1. Al5P4As (Imm2), (100) surface, 7.8 Å film: r2SCAN avg. NN distance rNN 2.337 Å, separation of the film's two opposite outermost atomic planes 6.486 Å, smallest interatomic separation 2.313 Å
2. Al4As3Sb (P3m1), neutral Al vacancy (site 1 of 4), cell size N_atoms = 32: PBEsol (remark: doubtful: the moment doesn't fit the electron count, so bands are partly filled on this k-mesh) computed largest Eg near the Fermi energy 0.686 eV, computed energy gap between occupied and unoccupied states 0.000 eV
3. NaSn5 (P-421m), Cd at the Na position, site fraction 1/4: PBEsol substitutional energy 1.07 eV
4. TiGeSi (F222), neutral Ti vacancy (next to 4 Ge and 6 Si), 36-atom cell: PBEsol density of electronic states g(E) within roughly 0.4 eV on either side of the Fermi level 0.432 states/eV per atom
5. Ni2CuSn (Ama2): PBEsol V/N 12.8 Å^3/atom; vs experimental value: Ni2CuSn (Fm-3m): volume 13.05 Å³/atom (diffraction)
6. Ge2N2O (Cmc21): PBE0@PBE computed direct gap Eg,dir 5.007 eV
7. In2SbAs (P-4m2): PW91 formation energy referenced to the F-43m phases of InSb and InAs 20.77 meV per atom
8. wurtzite mercury selenide (11-20) (P63mc), 8.9 Å thin film: PET-MAD-S 1.6+D3(BJ) (machine-learned potential) surface energy per unit area 0.29 J m-2
9. rock-salt potassium fluoride (001), 8.1 Å thin film: PBE avg. NN distance rNN 2.690 Å, separation of the film's two opposite outermost atomic planes 5.399 Å, smallest interatomic separation 2.681 Å
10. ZrTa5C6 (P-3m1): r2SCAN E_form -0.80 eV per atom
11. aluminum phosphide (AlP), (110)-oriented film, approx. thickness 10 Å, Sb instead of the outermost P: PBE work function φ 4.31 eV
12. palladium silicide (Pd2Si) (I4/mmm), Pt at the Pd position, (001)-oriented, in-plane biaxial strain of +1.5%, 1 of 16 sites doped: PBEsol unit-cell edge length a 4.062 Å, lattice constant c 5.541 Å, mean dopant-site bond length (CN = 10) 2.686 Å, change in average atomic volume 0.106 %
13. HfMoN2 (11-20) (P-6m2), 7.3 Å thin film: PBEsol surface energy per unit area 2.44 J m-2
14. η2-AlCu, Co at the Cu position (site 3 of 3), site fraction 1/15: r2SCAN substitutional energy -0.45 eV
15. SnGeSeTe (11-20) (R3m), 8.4 Å thin film: HSE06@PBE conduction band minimum below the vacuum level 3.83 eV
16. CoNi3Si8 (Pmmm): LDA unit-cell edge length a 3.773 Å, b-axis length 5.312 Å, lattice constant c 7.544 Å
17. TiCoSi (10-10) (P-62m), 20.6 Å thin film: PBE (remark: doubtful: it includes the strain energy of another functional's geometry) surface energy per unit area 2.79 J m-2
18. WGeSi (I4mm): PBEsol V/N 14.2 Å^3/atom
19. magnesium (Mg) (R-3m), (0001) surface plane, 20.8 Å thin film: PBE (remark: doubtful: it includes the strain energy of another functional's geometry) surface energy per unit area 0.54 J m-2; vs experimental value: Mg (P63/mmc): mean surface energy 0.79 J/m²
20. fluorite-type PtSn2 (Fm-3m): PBEsol density of electronic states g(E) within roughly 0.4 eV on either side of the Fermi level 0.349 states/eV per atom
21. Ti2SiGeO8 (Immm): HSE03 computed largest Eg near the Fermi energy 2.539 eV, computed energy gap between occupied and unoccupied states 2.539 eV
22. ScTiH4 (R-3m), neutral Ti vacancy, 24-atom supercell, referenced to the pure elements: MACE-MPA-0 (machine-learned potential) E_form 2.57 eV
23. zinc metastannate (ZnSnO3) (R3c), Sb at the Sn position, site fraction 1/8: PBE computed largest Eg near the Fermi energy 0.821 eV, computed energy gap between occupied and unoccupied states 0.000 eV; vs experimental value: undoped ZnSnO3 (R3c): band gap 3.4 eV
24. PtIn2 (111) (Fm-3m), 7.5 Å thin film: revPBE work function φ 3.94 eV
25. CoCu (11-20) (P-6m2), 12.3 Å thin film: PBE (remark: doubtful: it includes the strain energy of another functional's geometry) surface energy per unit area 1.96 J m-2
26. C54 titanium disilicide (001) (Fddd), 4.2 Å thin film: PBE density of electronic states g(E) within roughly 0.2 eV on either side of the Fermi level 0.749 states/eV per atom
27. SiGe (I-4m2), neutral Ge vacancy (next to 4 Ge), cell size N_atoms = 30: PBEsol computed energy gap between occupied and unoccupied states 0.000 eV
28. ZrSnS4 (Imma), (110) surface, 5.1 Å film: HSE06@PBE conduction band minimum below the vacuum level 4.65 eV
29. 1T-NbS2 (P-3m1), sheet, 2 layers: LDA (VWN) density of electronic states g(E) within roughly 0.2 eV on either side of the Fermi level 0.583 states/eV per atom
30. CdSnS3 (R3m), free-standing 2D crystal, 1-layer-thick film: LDA density of electronic states g(E) within roughly 0.2 eV on either side of the Fermi level 0.320 states/eV per atom
31. emplectite CuBiS2: PBEsol computed direct gap Eg,dir 0.673 eV; vs experimental value: band gap 1.65 eV (approximate value)
32. body-centered cubic molybdenum (311), 4.7 Å thin film: PBEsol density of electronic states g(E) within roughly 0.2 eV on either side of the Fermi level 1.240 states/eV per atom